* BaBiMgOsO6 in R3: DFT-HSE06 magnetization M 0.00 Bohr magnetons per atom
* ScCoPdSn in P4/nmm: DFT-r2SCAN average volume per atom 16.3 Å^3/atom
* ScGaO2 in R-3m: DFT-r2SCAN average volume per atom 13.1 Å^3/atom
* Fe3Co3Pt2 in R-3m: DFT-r2SCAN elastic shear modulus 74 GPa, tensile modulus 197 GPa
* Ta3Mo2C4 in P-3m1: DFT-r2SCAN magnetization M 0.00 Bohr magnetons per atom
* rock-salt BaS in Fm-3m: diffusion Monte Carlo on cohesion (with LDA's fixed nodes, against r2SCAN+rVV10) ΔE_coh (DMC − DFT) -0.28 eV/atom
* low-pressure Mg3BN3, (20-21)-oriented surface: DFT-r2SCAN (remark: may be polar) specific surface energy 1.37 J m-2
* ThSe2 in P-62m: DFT-r2SCAN average volume per atom 25.6 Å^3/atom; vs experimental value: ThSe2 (Pnma): volume 25.41 Å³/atom (diffraction)
* Nb4Ge3 in I222: DFT-r2SCAN formation energy from the elements -0.38 eV/atom
* Cu4Bi2O in P21: r2SCAN+rVV10 magnetization M 0.00 Bohr magnetons per atom
* Mn4Rh2GaSi in P-4m2: DFT-r2SCAN magnetization M 0.12 Bohr magnetons per atom
* LiTl3Lu2Cd3Zn3Mn2S13 in P3m1: DFT-r2SCAN largest local moment 4.17 μ_B, μ0M 0.00 T, ferromagnetic stabilization energy relative to the lowest competing magnetic order -98 meV per magnetic atom